DFT results

DFT (r2SCAN) predicts that Pt3In2 [P6_3/mmc, no. 194] (calculated at 600 K) (remark: metallic, and in good metals electrons carry most of the heat; the lattice part leaves out scattering by electrons, so may be too high) has a lattice thermal conductivity of 1.3 W/(m K), an isotopically pure lattice thermal conductivity of 1.3 W/(m K), a lattice thermal conductivity in 100 nm grains of 1.1 W/(m K), a lattice thermal diffusivity of 0.58 mm²/s, an isochoric heat capacity of 2.18 MJ/(m³ K) and a heat capacity weighted anharmonic linewidth percent of frequency of 6.1.
hybrid DFT (HSE06) predicts that the inner-shell 2p3/2 electrons of Si atoms in wurtz-stannite copper zinc silicon sulfide has a binding energy from the valence band top of 100.75 eV.
DFT (r2SCAN) gives zinc selenite [Pbca, no. 61] a volume of 13.5 Å³/atom. Experiment gives it a volume of 13.40 Å³/atom (diffraction).
r²SCAN+U predicts that zinc manganite [I4_1/amd, no. 141] (calculated at 600 K) has a lattice thermal conductivity within one 100 nm grain (a) of 7.1 W/(m K), a lattice thermal conductivity within one 100 nm grain (b) of 7.1 W/(m K) and a lattice thermal conductivity within one 100 nm grain (c) of 3.4 W/(m K).
r²SCAN+U predicts that K2Zn4Mn2Si4O15 [Imm2] has an energy of formation of -2.46 eV/atom.
DFT (r2SCAN) gives the inner-shell 3d electrons of Ge atoms in sillenite-type Bi12GeO20 (reference: germanium, in space group 227) a binding energy from the valence band top of 28.12 eV, a binding energy shift of -1.24 eV, an initial state part of the shift of -1.96 eV and a screening part of the shift of 0.72 eV.
r²SCAN with spin–orbit coupling predicts that hole carriers in ErBi2O4Cl [P4/mmm, no. 123] has a highest power factor over relaxation time (with a coefficient of at least 100 microvolt per K, 300 K) of 11 ×10¹⁰ W/(m K² s).
DFT (r2SCAN) predicts that Cu3B7O13Cl [F-43c] (remark: has imaginary modes) has a most imaginary phonon frequency of -44 cm-1 and a highest phonon frequency of 1288 cm-1.